trigonal U4ReOsAl6 (space group P-3m1), uniaxial strain ∥ [0001]: +4.5% | r2SCAN | D(E) averaged from about 0.4 eV below to about 0.4 eV above EF 0.888 states/eV per atom | spin polarization ratio near the Fermi energy 59.65 % | maximum local spin moment 2.382 μB
ZnSnSSe (space group P63mc) | rev-vdW-DF2 | formation enthalpy -0.5 eV atom⁻¹
tetragonal RhPt8 (space group I4/mmm), uniaxial strain ∥ [001]: -1.5% | r2SCAN | D(E) averaged from about 0.2 eV below to about 0.2 eV above EF 1.802 states/eV per atom | E_strained − E_unstrained 1.433 meV/atom | uniaxial stress (+ tensile, − compressive) -2.205 GPa
trigonal Au2In2Sn (space group P-3m1) | PET-OMAD-S (machine-learned potential) | K0 66 GPa
rhombohedral Ag2MnSeO6 (space group R3), keeping the Ag2MnTeO6 lattice | PBE0-1/3 | net magnetic moment μ 0.3 μB/atom
tetragonal mercury(II) sulfide (HgS) (space group I-4m2) | LDA | mean atomic volume 25 Å3/atom [experimental value: HgS (F-43m): volume = 25.05 Å³/atom (diffraction)]
Sc5SiTe4 (space group I4/m) | vdW-DF3-opt1 | calculated bandgap 0.0 eV
SrSnZr2O6 (space group R3) | MS-B86bl | effective mass of electrons 2.21 m₀
half-Heusler ErNiSb (space group F-43m), biaxially strained by -1% in the (110) plane | PBEsol | crystal density 9.574 g/cc | average nearest-neighbor distance 2.681 Å | minimum distance from Er to its nearest neighbors 2.688 Å | maximum distance from Er to its first-shell neighbors 2.704 Å | (110) out-of-plane strain 0.746 %
rhombohedral Rh3Pd2 (space group R-3m) | SevenNet-l3i5 (machine-learned potential) | K0 205 GPa
orthorhombic VRe (space group Imma) | LDA | formation enthalpy -0.3 eV atom⁻¹
cubic NaTlMnH6 (space group F-43m) | PBEsol (remark: not the ground state) | maximum local spin moment 2.878 μB